DFT results

revPBE predicts that xenotime terbium phosphate has a clamped-ion dielectric permittivity ε(∞) of 3.26.
r²SCAN predicts that malayaite (CaSnSiO5) has a clamped-ion dielectric permittivity ε(∞) of 3.21.
r2SCANh predicts that monoclinic gallium telluride (C2/m, monoclinic) has a clamped-ion dielectric permittivity ε(∞) of 7.41. In experiments on it, the electronic permittivity is 6.2.
HSEsol predicts that thortveitite-type manganese pyrophosphate (C2/m, monoclinic) has a clamped-ion dielectric permittivity ε(∞) of 2.94.
DFT-LDA predicts that c-indium oxide has a clamped-ion dielectric permittivity ε(∞) of 4.79. In experiments on In2O3 (Ia-3), the electronic permittivity is 4.08 (single crystal).
B3LYP gives green phase BaYb2CuO5 a clamped-ion dielectric permittivity ε(∞) of 4.30.
GGA-PBEsol gives MnWO4 (manganese tungstate) (P2/c, monoclinic) a clamped-ion dielectric permittivity ε(∞) of 9.74. Experimentally, it has an electronic permittivity of 5.48 (monoclinic wolframite-type, single crystal, along b, 10 K, polarized infrared reflectivity).
r²SCAN gives ZnWO4 (zinc tungstate) (P2/c, monoclinic) (structure relaxed with r2SCAN+D4) a clamped-ion dielectric permittivity ε(∞) of 4.93.